Computed values

Within r2SCAN, Sc4SbSe2 (Cmcm) is found to have an ε2 at 0.5 eV excluding the intraband (Drude) term of 61, an ε2 at 0.75 eV excluding the intraband (Drude) term of 37, an ε2 at 1 eV excluding the intraband (Drude) term of 23, an ε2 at 1.25 eV excluding the intraband (Drude) term of 16, an ε2 at 1.5 eV excluding the intraband (Drude) term of 15 and an ε2 at 2 eV excluding the intraband (Drude) term of 11.
Within r2SCAN, MgZn2Ga8 (C2/m) is found to have a zinc 3d occupation number per atom of 9.9, a normalized first moment of the occupied Zn 3d projected density of states about EF of -7.81 eV, a gallium 4s occupation number per atom of 1.3, a normalized first moment of the occupied Ga 4s projected density of states about EF of -5.63 eV, a gallium 4p occupation number per atom of 2.2 and a normalized first moment of the occupied Ga 4p projected density of states about EF of -4.14 eV.
Rb2NpI6 (R-3) was studied in HSE06, where its computed smallest direct gap equals 2.28 eV.
Mg3(BO3)2 (R-3c) was studied in r2SCAN, where its V/N equals 9.2 Å³ per atom. When Mg3(BO3)2 (Pnnm) is measured, the volume is 9.29 Å³/atom (diffraction).
Within r2SCAN, SnGeSi2 (I-42d) is found to have a shear elastic modulus of 51.5 GPa, a Young's modulus (Y) of 125 GPa, a Poisson's ratio ν of 0.21, a density of 4.26 g/cc, a bulk modulus under hydrostatic loading of 72.7 GPa and a universal anisotropy index (5G_V/GR + KV/KR − 6) of 0.31.
Sc4Ir2In5 (P2/m) was studied in r2SCAN, where its plasma frequency equals 3.92 eV, its root mean square (RMS) electron velocity on the Fermi surface equals 4.71 ×10⁵ m/s, its ρ0 × λ equals 16.9 ×10⁻¹⁶ Ω m², its ħω_p,min equals 2.82 eV, its plasma frequency along the direction where it is highest equals 5.16 eV and its ρλ along the most favorable axis equals 11.1 ×10⁻¹⁶ Ω m².
Within r2SCAN+rVV10, La6CSe5 (C2/m) is found to have a reflectance at 450 nm of 17 %, a reflectance at 550 nm of 15 %, a reflectance at 633 nm of 17 % and a reflectance at 650 nm of 16 %.
Co5Pt2 (C2/m) was studied in r2SCAN, where its elastic constant C44 equals 129 GPa, its elastic constant C55 equals 80.6 GPa, its elastic constant C66 equals 129 GPa, its elastic constant C15 equals -36.0 GPa, its elastic constant C25 equals 2.6 GPa and its elastic constant C35 equals 38.6 GPa.